NaLiCo₂O₄ (space group R3̄m, rhombohedral), 2 + 2 superlattice; PBEsol; volumetric mass density: 5.110 g/cm^3; mean NN distance: 1.988 angstrom; unit cell dimension a: 2.853 angstrom; c-axis lattice parameter: 58.56 angstrom; average distance between Li and its 6 nearest neighbours: 2.098 angstrom; average distance between Na and its 6 nearest neighbours: 2.311 angstrom
C15 CaNi2 (space group Fd-3m); PBEsol; volumetric mass density: 5.927 g/cm^3; mean NN distance: 2.642 angstrom; unit cell dimension a: 7.067 angstrom; avg. NN distance at the Ni site (6 neighbors): 2.499 angstrom; vs observed: a = 7.252 Å (cubic Laves phase, powder XRD)
zinc-blende boron phosphide (space group F4̄3m, cubic); PBEsol; volumetric mass density: 3.003 g/cm^3; mean NN distance: 1.958 angstrom; unit cell dimension a: 4.521 angstrom; avg. NN distance at the P site (4 neighbors): 1.958 angstrom; vs observed: density = 2.9 g/cm³, a = 4.538 Å
WMoRhAl5 (space group P4/mmm); PBEsol; volumetric mass density: 7.299 g/cm^3; mean NN distance: 2.698 angstrom; unit cell dimension a: 3.815 angstrom; c-axis lattice parameter: 8.090 angstrom; avg. NN distance at the Rh site (12 neighbors): 2.713 angstrom
3C-silicon carbide, +1% uniaxial strain along [110]; PBEsol; volumetric mass density: 3.182 g/cm^3; mean NN distance: 1.891 angstrom; minimum first-shell distance around Si: 1.891 angstrom; d_max from Si to its first coordination shell: 1.898 angstrom; mean transverse strain ε_trans: -0.162 %; vs observed: unstrained SiC (β, F-43m): density = 3.2 g/cm³ (powder)
TiTaIr2 (space group P4/mmm); PBEsol; volumetric mass density: 16.87 g/cm^3; mean NN distance: 2.685 angstrom; unit cell dimension a: 2.891 angstrom; c-axis lattice parameter: 7.222 angstrom; avg. NN distance at the Ir site (14 neighbors): 2.901 angstrom
cubic Laves phase ZrW₂, -0.5% biaxial strain in the (110) plane; PBEsol; volumetric mass density: 14.08 g/cm^3; mean NN distance: 2.821 angstrom; minimum first-shell distance around W: 2.666 angstrom; d_max from W to its first coordination shell: 2.692 angstrom; out-of-plane strain normal to (110): 0.475 %; vs observed: unstrained ZrW2 (Cu2Mg type, Fd-3m): density = 14.31 g/cm³
NiCu2In (space group F-43m); PBEsol; volumetric mass density: 9.464 g/cm^3; mean NN distance: 2.578 angstrom; unit cell dimension a: 5.953 angstrom; avg. NN distance at the In site (8 neighbors): 2.578 angstrom
VNb (space group Pm3̄m, cubic); PBEsol; volumetric mass density: 7.819 g/cm^3; mean NN distance: 2.707 angstrom; unit cell dimension a: 3.126 angstrom; avg. NN distance at the Nb site (8 neighbors): 2.707 angstrom
Heusler ScPt₂Sn; PBEsol; volumetric mass density: 13.19 g/cm^3; mean NN distance: 2.829 angstrom; unit cell dimension a: 6.533 angstrom; avg. NN distance at the Pt site (8 neighbors): 2.829 angstrom; vs observed: a = 6.514 Å (diffraction)
B2 CoAl (space group Pm-3m), +1.5% uniaxial strain along [110]; PBEsol; volumetric mass density: 6.290 g/cm^3; mean NN distance: 2.439 angstrom; minimum first-shell distance around Co: 2.439 angstrom; d_max from Co to its first coordination shell: 2.465 angstrom; mean transverse strain ε_trans: -0.310 %; vs observed: unstrained CoAl (Pm-3m): density = 6.04 g/cm³ (given as specific gravity)
defect chalcopyrite zinc aluminum selenide; PBEsol; volumetric mass density: 4.380 g/cm^3; mean NN distance: 2.414 angstrom; unit cell dimension a: 5.519 angstrom; c-axis lattice parameter: 10.83 angstrom; average distance between Al and its 4 nearest neighbours: 2.407 angstrom; vs observed: density = 4.37 g/cm³ (direct experimental density, not x-ray), a = 5.503, c = 10.9 Å (defect chalcopyrite, 298 K)
AuCu3-type Pt₃Lu; PBEsol; volumetric mass density: 19.38 g/cm^3; mean NN distance: 2.845 angstrom; unit cell dimension a: 4.023 angstrom; avg. NN distance at the Lu site (12 neighbors): 2.845 angstrom; vs observed: a = 4.027 Å (diffraction)
aluminum (space group Fmmm, orthorhombic); PBEsol; volumetric mass density: 2.456 g/cm^3; mean NN distance: 2.676 angstrom; unit cell dimension a: 3.925 angstrom; cell parameter along the b axis: 3.954 angstrom; c-axis lattice parameter: 9.403 angstrom; avg. NN distance at the Al site (7 neighbors): 2.780 angstrom; vs observed: Al (fcc, Fm-3m): density = 2.7 g/cm³
Li₄SeS (space group R3̄m, rhombohedral), 2 + 2 superlattice; PBEsol; volumetric mass density: 2.359 g/cm^3; mean NN distance: 2.479 angstrom; unit cell dimension a: 4.104 angstrom; c-axis lattice parameter: 40.18 angstrom; average distance between S and its 8 nearest neighbours: 2.483 angstrom; average distance between Se and its 8 nearest neighbours: 2.544 angstrom
CaSn2Ge2 (space group P-3m1); PBEsol; volumetric mass density: 5.522 g/cm^3; mean NN distance: 2.840 angstrom; unit cell dimension a: 4.757 angstrom; c-axis lattice parameter: 6.486 angstrom; avg. NN distance at the Sn site (4 neighbors): 2.815 angstrom